{"compound": "2H-SiC", "space_group": "P63mc", "system": "-1.2% biaxial strain in the (10-10) plane", "method": "GFN1-xTB (tight binding)", "remark": "without LO-TO splitting", "maximum zone-center phonon frequency (no LO-TO splitting) [1/cm]": 741, "experiment": "unstrained SiC (3-layer polytype, F-43m): highest zone-centre phonon 795 cm⁻¹ (Raman)"}
{"compound": "orthorhombic CoFeNi2", "space_group": "Pmm2", "method": "MEAM (force field)", "remark": "without LO-TO splitting", "maximum zone-center phonon frequency (no LO-TO splitting) [1/cm]": 305}
{"compound": "rutile F2Zn", "system": "under uniaxial strain of -1.5% in the [001] direction", "method": "PBE", "remark": "without LO-TO splitting", "maximum zone-center phonon frequency (no LO-TO splitting) [1/cm]": 484, "experiment": "unstrained F2Zn (rutile, P42/mnm): highest zone-centre phonon 522 cm⁻¹ (single crystal, B2g, Raman)"}
{"compound": "wurtzite HgS", "system": "-3.6% uniaxial deformation along [11-20], cell otherwise fixed", "method": "Stillinger-Weber (force field)", "remark": "without LO-TO splitting", "maximum zone-center phonon frequency (no LO-TO splitting) [1/cm]": 363, "experiment": "unstrained HgS (P3121): highest zone-centre phonon 342 cm⁻¹ (Raman and infrared spectroscopy)"}
{"compound": "tetragonal Cu2LiO4Sc", "space_group": "P4/mmm", "method": "SevenNet-l3i5 (machine-learned potential)", "remark": "without LO-TO splitting", "maximum zone-center phonon frequency (no LO-TO splitting) [1/cm]": 673}
{"compound": "TiW", "space_group": "Cmmm", "system": "+3% biaxial strain in the (010) plane, other dimensions held", "method": "PBE", "remark": "without LO-TO splitting", "maximum zone-center phonon frequency (no LO-TO splitting) [1/cm]": 195}
{"compound": "trigonal C3PbSi2", "space_group": "P3m1", "system": "at 1.5 GPa", "method": "PET-OMat-S (machine-learned potential)", "remark": "without LO-TO splitting", "maximum zone-center phonon frequency (no LO-TO splitting) [1/cm]": 859}
{"compound": "rhombohedral Co3Ni2Pd2", "space_group": "R3m", "method": "PET-OMat-S (machine-learned potential)", "remark": "without LO-TO splitting", "maximum zone-center phonon frequency (no LO-TO splitting) [1/cm]": 267}
{"compound": "tetragonal N2Sr2Zn", "space_group": "I4/mmm", "method": "PBEsol", "remark": "without LO-TO splitting", "maximum zone-center phonon frequency (no LO-TO splitting) [1/cm]": 663}
{"compound": "B19 PdTi", "space_group": "Pmma", "system": "under uniaxial strain of +4.5% in the [010] direction", "method": "PET-MAD-S 1.6 (machine-learned potential)", "remark": "without LO-TO splitting", "maximum zone-center phonon frequency (no LO-TO splitting) [1/cm]": 235}
{"compound": "monoclinic ordered Ge0.125Si0.875", "space_group": "Pm", "system": "under uniaxial strain of -1.2% in the [001] direction", "method": "PET-MAD-S 1.6 (machine-learned potential)", "remark": "without LO-TO splitting", "maximum zone-center phonon frequency (no LO-TO splitting) [1/cm]": 504}
{"compound": "NTi", "system": "+3% biaxial strain in (001), no Poisson relaxation", "method": "PBE", "remark": "without LO-TO splitting", "maximum zone-center phonon frequency (no LO-TO splitting) [1/cm]": 494}